DFT results

TiNbC2 (space group P4/mmm) / DFT-r2SCAN / density of states within about 0.4 eV of the Fermi level: 0.281 states/eV per atom
trigonal Pt4S3Se5 (space group P3m1) / r2SCAN+D3(BJ) (remark: doubtful) / density of states within about 0.4 eV of the Fermi level: 0.172 states/eV per atom
trigonal PtSeTe (space group P3m1), substitutional P on the Te site, 1 in 9 / DFT-PBE / density of states within about 0.4 eV of the Fermi level: 0.302 states/eV per atom
WMoCuAl5 (space group P4/mmm), Ge substituting for Al (next to 6 Al, 2 Cu, 2 Mo and 2 W), 20% Ge / SCAN (remark: doubtful) / density of states within about 0.4 eV of the Fermi level: 0.364 states/eV per atom
orthorhombic HfTa2ZrSi4 (space group Pmm2), neutral Hf antisite on the Ta site (site 1 of 2), 32-atom cell / DFT-PBE / density of states within about 0.4 eV of the Fermi level: 0.494 states/eV per atom
PtGa (space group P213), Si substituting for Ga, 1 in 16 / DFT-r2SCAN / density of states within about 0.4 eV of the Fermi level: 0.159 states/eV per atom
ThOs2B2 (space group Fddd), La substituting for Th, 1 in 6 / DFT-r2SCAN / density of states within about 0.4 eV of the Fermi level: 0.295 states/eV per atom
CaCu5-type LaCo5 (space group P6/mmm) / DFT-PBEsol / density of states within about 0.4 eV of the Fermi level: 1.483 states/eV per atom / spin polarisation near the Fermi level: -69.46 % / largest spin moment on one atom: 1.449 μB [measured: ordered moment 1.76 μB (for Co, 293 K, time-of-flight neutron powder diffraction)]